trigonal Pt1 Se2 Ta1 Te2 [#164]
functional: vdW-DF-cx
remark: doubtful: it includes the strain energy of another functional's geometry
ΔHf: -0.3 eV atom⁻¹

tetragonal Cu1 Ni2 Zr3 [#123]
functional: LDA
density of states within about 0.2 eV of the Fermi energy: 1.236 states/eV per atom

C12H10Br2CdN2O4 [P-1]
functional: rVV10
remark: without LO-TO splitting
highest optical phonon frequency at Γ: 3123 1/cm

rhombohedral Pb1 S5 Sn4 [#166], +2.4% uniaxial strain along [0001]
functional: PBEsol
average volume per atom: 24 Å³ per atom

Fe2Ir4Ni3 [C2/m]
functional: PBEsol
remark: not the ground state
magnetization M: 0.5 μB per atom

orthorhombic Ba1 Co1 Er2 O5 [#71]
functional: LDA
remark: doubtful
density of states within about 0.2 eV of the Fermi energy: 2.426 states/eV per atom
spin polarization around the Fermi energy: -89.69 %
maximum spin magnetic moment on a single atom: 2.697 μB

tetragonal Cu2 O4 Y1 [#88]
functional: PBEsol+DMFT
largest persistent d-electron local moment in the paramagnet: 0.321 μB
max. instantaneous d moment: 0.864 μB
effective mass enhancement: 2.089

tetragonal SiO2 (silica) [#141]
functional: PBE0
computed bandgap: 9.2 eV
experiment: SiO2 (quartz, P3121): band gap 9.0 eV (approximate)

tetragonal Cr1 Pt12 Zn3 [#123], -1.5% biaxial strain in the (001) plane
functional: LDA (VWN)
density of states within about 0.4 eV of the Fermi energy: 0.834 states/eV per atom
spin polarization around the Fermi energy: 17.15 %
maximum spin magnetic moment on a single atom: 2.152 μB

monoclinic C6H14N8NiO2 [#14], at 4 GPa
functional: rev-vdW-DF2
average volume per atom: 8 Å³ per atom
experiment: C6H14N8NiO2 (P21/c) at ambient pressure: volume 8.97 Å³/atom (100 K, diffraction)

tetragonal Ga2 In4 La1 Pt1 [#123], +3% biaxial strain in the (001) plane
functional: r²SCAN-L
density of states within about 0.2 eV of the Fermi energy: 0.363 states/eV per atom

Zr2GePTe2 [P-4m2]
functional: HSE06+D3(BJ)
density of states within about 0.2 eV of the Fermi energy: 0.183 states/eV per atom

trigonal Bi2 P2 Ti3 Zr1 [#156]
functional: r2SCAN
calculated density: 7.566 g/cm³
mean distance to the closest neighbouring atom: 2.589 Å
cell parameter a: 3.728 Å
c lattice constant: 13.03 Å
mean distance d_avg of the 3 nearest atoms from the Zr site: 2.577 Å

monoclinic Hf1 In2 Mg1 N4 [#10]
functional: PBEsol
average volume per atom: 12 Å³ per atom

tetragonal Mn2 P2 Ta1 [#139]
functional: PBEsol
ΔHf: -0.6 eV atom⁻¹

alpha-IrSn4
functional: r2SCAN
K0: 90 GPa

tetragonal Cu1 Ga1 Ni2 [#123]
functional: LDA
average volume per atom: 11 Å³ per atom

tetragonal As1 Li1 Mn1 [#129]
functional: PBEsol
remark: not the ground state
density of states within about 0.2 eV of the Fermi energy: 0.623 states/eV per atom
spin polarization around the Fermi energy: -28.88 %
maximum spin magnetic moment on a single atom: 1.721 μB
magnetocrystalline anisotropy per atom (positive favours an easy axis over an easy plane): 0.081 meV per atom
K_MCA (> 0 for an easy axis): 0.868 MJ/m³
orbital moment m_orb of the most strongly magnetic element: 0.034 μB
experiment: As1 Li1 Mn1 (tetragonal, antiferromagnetic, P4/nmm): ordered moment 3.72 μB (for Mn, 1.6 K, neutron powder diffraction)

trigonal Cd3 Hg2 Se6 Zn1 [#156]
functional: HSE06
computed bandgap: 0.7 eV

Co2Fe2PtNi3 [I4mm]
functional: r2SCAN
remark: without LO-TO splitting
highest optical phonon frequency at Γ: 281 1/cm

tetragonal Ag6 As2 Sr1 [#123], at 12 GPa
functional: HSE06
computed bandgap: 0.0 eV

orthorhombic Ir1 Mo3 Pt1 Ru1 [#38], +1.2% uniaxial strain along [001]
functional: PBEsol
remark: doubtful
E(ε) − E(0): 2.296 meV per atom

tetragonal Al3 Co2 Ta1 [#123]
functional: SevenNet-0 (machine-learned potential)
GH: 49.31 GPa
Hill-averaged Young's modulus: 136.6 GPa
stiffness matrix element C11: 241.5 GPa
stiffness matrix element C12: 187.3 GPa
stiffness matrix element C13: 176.3 GPa
stiffness matrix element C33: 227.1 GPa

SrCaPt2Al6 [Amm2]
functional: r2SCAN
ΔHf: -0.7 eV atom⁻¹